Relaxed structures from a DFT study of In on Zn's site in ZnS (F-43m)

They can include metastable forms and reference structures, such as a clean host or a free molecule. Learned potentials proposed many of the starting structures, and made any amorphous part.

A periodic cell (InS27Zn26, net moment 1 μB), relaxed in HSE06:
54
Lattice="-8.0852 0 8.0852 0 8.0852 8.0852 -8.0852 8.0852 0" pbc="T T T"
Zn -2.66 2.664 0.012
In -7.87 7.834 0.218
Zn -2.782 0.054 2.743
Zn -0.043 2.762 2.726
S -4.065 4.073 4.025
S -6.767 6.764 4.025
S -9.453 9.451 4.041
Zn -5.34 0.054 5.305
Zn -8.077 2.662 5.423
Zn -2.708 2.737 5.374
Zn -5.418 5.426 5.365
Zn -8.104 8.107 5.39
Zn -2.659 8.075 5.422
S -6.744 4.062 6.724
S -9.447 6.741 6.727
S -4.069 6.746 6.731
S -6.744 9.444 6.728
S -12.128 9.457 6.715
S -9.445 12.149 6.729
Zn -5.357 2.762 8.044
Zn -8.087 5.414 8.078
Zn -2.771 5.361 8.059
Zn -10.784 8.11 8.066
Zn -5.412 8.094 8.086
Zn -8.097 10.795 8.071
S -9.442 4.069 9.424
S -6.733 6.727 9.444
S -12.143 6.76 9.402
S -9.442 9.447 9.423
S -4.075 9.451 9.427
S -12.123 12.107 9.448
S -6.764 12.163 9.406
S -14.687 9.637 9.569
S -9.677 14.681 9.604
Zn -10.807 5.423 10.754
Zn -13.449 8.105 10.804
Zn -8.085 8.1 10.761
Zn -10.78 10.776 10.801
Zn -5.418 10.831 10.75
Zn -13.471 13.468 10.784
Zn -8.117 13.457 10.812
S -9.435 6.741 12.099
S -6.739 9.454 12.098
S -14.811 12.11 12.129
S -12.125 14.802 12.131
S -12.09 9.409 12.171
S -9.422 12.08 12.171
Zn -8.112 5.359 13.404
Zn -13.457 10.78 13.476
Zn -10.781 13.461 13.474
S -14.652 14.683 14.579
S -12.082 12.079 14.834
S -9.379 9.373 14.879
Zn -13.443 13.455 16.137

A periodic cell (InS27Zn26, net moment 1 μB), relaxed in DD-RSH-CAM:
54
Lattice="-8.0852 0 8.0852 0 8.0852 8.0852 -8.0852 8.0852 0" pbc="T T T"
Zn -2.652 2.654 0.006
In -7.849 7.799 0.237
Zn -2.788 0.062 2.747
Zn -5.421 2.756 2.664
Zn -0.047 2.761 2.723
S -4.057 4.07 4.028
S -6.769 6.766 4.019
S -9.453 9.454 4.043
Zn -5.338 0.064 5.298
Zn -8.079 2.654 5.433
Zn -2.7 2.737 5.384
Zn -5.417 5.425 5.357
Zn -8.102 8.104 5.388
Zn -2.655 8.08 5.43
S -6.745 4.069 6.718
S -9.44 6.744 6.731
S -4.07 6.746 6.725
S -6.748 9.44 6.735
S -12.126 9.456 6.717
S -9.437 12.159 6.734
Zn -5.361 2.762 8.038
Zn -8.088 5.408 8.082
Zn -2.776 5.359 8.058
Zn -10.783 8.104 8.069
Zn -5.405 8.095 8.087
Zn -8.095 10.795 8.076
S -9.451 4.069 9.425
S -6.733 6.732 9.438
S -12.151 6.765 9.401
S -9.435 9.44 9.423
S -4.077 9.464 9.429
S -12.129 12.105 9.45
S -6.768 12.174 9.402
S -14.707 9.632 9.547
S -9.687 14.696 9.596
Zn -10.812 5.425 10.753
Zn -13.458 8.111 10.797
Zn -8.083 8.095 10.766
Zn -10.775 10.773 10.797
Zn -13.475 13.468 10.782
Zn -8.123 13.462 10.806
S -9.444 6.746 12.1
S -6.741 9.464 12.093
S -14.808 12.105 12.128
S -12.126 14.801 12.131
S -12.085 9.413 12.171
S -9.423 12.075 12.178
Zn -8.113 5.36 13.397
Zn -13.46 10.772 13.48
Zn -10.778 13.463 13.477
S -14.659 14.697 14.57
S -12.077 12.074 14.831
S -9.344 9.337 14.912
Zn -13.448 13.461 16.131
